First-principles data

CdMnTi2O6 in Pmc21 was studied in DFT (r2SCAN), where its net magnetic moment μ equals 0.00 μB per atom.
TiPd$_5$ in F$\bar{4}$3m was studied in DFT (PBE), where its crystallographic density D$_x$ equals 9.944 g cm⁻³, its average nearest-neighbour interatomic distance equals 2.724 Å, its cell parameter a equals 7.290 Å and its average distance from the Ti site to its 16 nearest neighbors equals 3.056 Å.
Within DFT (PBE), AlB2-type ScB$_2$ is found to have a N(E) within ~0.2 eV of E$_F$ of 0.303 states/eV per atom and a mean Fermi velocity ⟨v$_F$⟩ of 6.031 10⁵ m/s.
Within MACE-MPA-0 (machine-learned potential), GaTaO$_4$ in Pmc2$_1$ is found to have a mean atomic volume of 12.6 A^3/atom.
Within DFT-LDA, pyrolusite (MnO$_2$) (remark: not the ground state) is found to have a N(E$_F$) of 0.694 states/eV per atom, a spin polarization near the Fermi level of 13.67 % and a maximum local spin moment of 2.400 μ_B. When it is measured, the ordered moment is 2.34 μB (rutile, for Mn, neutron scattering).
Fe$_9$Pt$_2$Ge in Cmmm (uniaxially strained by -1.5% along [100]) was studied in DFT (PBE), where its cell parameter a equals 5.138 Å, its unit-cell parameter b equals 15.70 Å, its unit-cell edge length c equals 3.752 Å, its crystallographic density D$_x$ equals 10.59 g cm⁻³, its average nearest-neighbour interatomic distance equals 2.554 Å and its min. Pt–1NN distance equals 2.569 Å.
Within DFT-LDA, Pd6SiGe2 in P3 (+2.4% biaxial strain in the (0001) plane) is found to have a N(E) within ~0.2 eV of E$_F$ of 0.226 states/eV per atom.
Within DFT (PBEsol), BaSrTi$_2$O$_6$ in P4mm (+1.6% [110] uniaxial strain, lateral dimensions fixed) is found to have an energy relative to the unstrained structure of 2.897 meV per atom and a longitudinal stress in uniaxial tension (+) or compression (−) of 5.139 GPa.
Within MACE-MPA-0 (machine-learned potential), CdCuSSe in Pmm2 is found to have a formation energy per atom of -0.33 eV/atom.
Within PET-MAD-S 1.6 (machine-learned potential), LaRu$_2$Cd$_2$B in P4/mmm is found to have a G$_H$ of 55.18 GPa, a Hill-averaged Young's modulus of 144.8 GPa, an elastic constant C$_{11}$ of 240.7 GPa, an elastic constant C$_{12}$ of 71.46 GPa, an elastic constant C$_{13}$ of 88.80 GPa and an elastic constant C$_{33}$ of 179.1 GPa.
cubic FeZrF$_6$ (using the MnZrF$_6$ cell parameters) was studied in DFT (PBE), where its N(E) within ~0.2 eV of E$_F$ equals 0.843 states/eV per atom, its spin polarization near the Fermi level equals -100 % and its maximum local spin moment equals 3.607 μ_B.
Sn$_2$GePb in I2$_1$2$_1$2$_1$ was studied in PET-OMat-S (machine-learned potential), where its formation energy per atom equals 0.13 eV/atom.
Within r²SCAN+D3(BJ), Ga$_2$TeSe in P$\bar{6}$m2 is found to have a calculated direct band gap of 0.632 eV. As measured, GaTe0.5Se0.5 (alloy, monoclinic, C2/m) has a band gap of 1.8 eV (nanostructure, photoluminescence).
Within MACE-MPA-0 (machine-learned potential), Ga$_7$N$_3$As$_3$Bi in R3m is found to have an incompressibility of 39 GPa.
Within DFT (PBE), SnC$_2$Si$_9$ in P3 (+1% isotropic strain within the (0001) plane) is found to have a mean atomic volume of 17.8 A^3/atom.
ZrMoO6 in Pmm2 (-3% biaxial strain in the (100) plane) was studied in RPBE, where its N(E) within ~0.2 eV of E$_F$ equals 0.946 states/eV per atom.